{"formula": "Ga3In2Sb5", "sg": "F222", "case": "As_Sb center (next to 4 Ga and 2 Sb), 1 in 15", "xc": "r2SCAN meta-GGA", "lattice constant a [Å]": 3.156, "lattice constant b [Å]": 7.892, "lattice constant c [Å]": 39.81, "mean distance from the doped site to its 6 nearest neighbours [Å]": 2.836, "change in volume per atom [%]": -1.322}
{"formula": "AsRhTe", "case": "(001) film, about 12 Å thick, with Bi for the outermost As", "xc": "HSE06 hybrid DFT", "theoretical smallest direct gap [eV]": 0.592}
{"formula": "Hf3PtS8", "sg": "P2/m", "case": "sheet, 1 layer", "xc": "HSE06+D3(BJ)", "theoretical smallest direct gap [eV]": 2.126, "hole mass (harmonic mean over directions) [m_e]": 0.388}
{"formula": "AgLaSe3Sr", "sg": "P21/m", "xc": "HSE06 hybrid DFT", "theoretical smallest direct gap [eV]": 1.968}
{"formula": "V3Cr2Ru", "sg": "P4/mmm", "case": "(101) surface, 11.0 Å film", "xc": "HSE06 hybrid DFT", "density of states within about 0.2 eV of the Fermi level [states/eV per atom]": 0.550}
{"formula": "Au5Ag6Cu", "sg": "Immm", "case": "(001) surface, 18.1 Å film", "xc": "r2SCAN meta-GGA", "surface energy [J/m²]": 0.99}
{"formula": "I2Zr", "case": "S_I center (site 1 of 2) in a sheet, 1 in 24", "xc": "WC", "remark": "doubtful", "electron affinity [eV]": 3.57}
{"formula": "Ag4Cu3Pd3", "sg": "Cmmm", "xc": "EAM (force field)", "volume [Å³ per atom]": 14.9}
{"formula": "Zr5AlSn3", "sg": "P63/mcm", "xc": "SG4", "density of states within about 0.4 eV of the Fermi level [states/eV per atom]": 0.648}
{"formula": "SiO2", "sg": "C2/m", "case": "Li substituting for Si (site 1 of 2), 1 in 12", "xc": "r2SCAN meta-GGA", "theoretical widest gap near the Fermi level [eV]": 3.397, "theoretical gap between filled and empty levels [eV]": 0.447, "measured": "undoped SiO2 (phase not stated): band gap 9.0 eV (indirect)"}
{"formula": "Cd2HgSeTe2", "sg": "P3m1", "case": "Sb_Se center (site 1 of 2), 1 in 6", "xc": "rev-vdW-DF2", "remark": "doubtful: it includes the strain energy of another functional's geometry", "substitution energy [eV]": 1.85}
{"formula": "BaNb2O6", "sg": "C2/m", "case": "neutral Cu_i center, 27-atom cell", "xc": "r2SCAN meta-GGA", "largest shift of a host atom [Å]": 0.661}
{"formula": "Mg3N3W", "sg": "Cmcm", "case": "(001) slab, 4.4 Å film", "xc": "DFT (PBEsol)", "electron affinity [eV]": 2.88}
{"formula": "Au2PdSn6", "sg": "C2/m", "case": "(100) slab, 15.1 Å film", "xc": "HSE12s", "remark": "doubtful: it includes the strain energy of another functional's geometry", "surface energy [J/m²]": 0.66}
{"formula": "Hf4S4SeTe3", "case": "sheet", "xc": "rev-vdW-DF2", "electron affinity [eV]": 5.02}
{"formula": "As4Mn7", "sg": "P-6m2", "xc": "r2SCAN meta-GGA", "density [g/cm³]": 6.942, "mean distance to the nearest neighbour [Å]": 2.477, "lattice constant a [Å]": 7.280, "lattice constant c [Å]": 3.566, "mean distance from As to its 8 nearest neighbours [Å]": 2.558}
{"formula": "AuNbV", "sg": "Cmmm", "xc": "HSE06 hybrid DFT", "theoretical band gap [eV]": 0.00}
{"formula": "CuInSn", "sg": "R-3m", "case": "(11-20) slab, 6.7 Å film", "xc": "HSE06 hybrid DFT", "work function [eV]": 4.25}
{"formula": "CsKMnCl4Br2", "sg": "I-4m2", "xc": "DFT (PBEsol)", "theoretical band gap [eV]": 0.80}
{"formula": "CrRh3", "sg": "P-6m2", "case": "Cu substituting for Rh (next to 3 Cr and 9 Rh), 1 in 27", "xc": "r2SCAN meta-GGA", "lattice constant a [Å]": 2.667, "lattice constant c [Å]": 8.515, "mean distance from the doped site to its 12 nearest neighbours [Å]": 2.642, "change in volume per atom [%]": -0.360}
{"formula": "MgNiO3", "sg": "Pnma", "xc": "r2SCAN meta-GGA", "volume [Å³ per atom]": 8.8}
{"formula": "NdAlH6", "sg": "R-3m", "case": "(11-20) surface, 6.3 Å film", "xc": "DFT (PBEsol)", "magnetic moment [μB per atom]": 0.38}
{"formula": "chalcopyrite As2CdGe", "case": "Li_Ge center, 10% Li", "xc": "HSE06 hybrid DFT", "theoretical widest gap near the Fermi level [eV]": 0.545, "theoretical gap between filled and empty levels [eV]": 0.000, "measured": "undoped As2CdGe (I-42d): band gap 0.57 eV"}
{"formula": "Co2SiZn", "sg": "Fm-3m", "case": "(110) slab, 5.9 Å film", "xc": "r2SCAN meta-GGA", "work function [eV]": 4.94}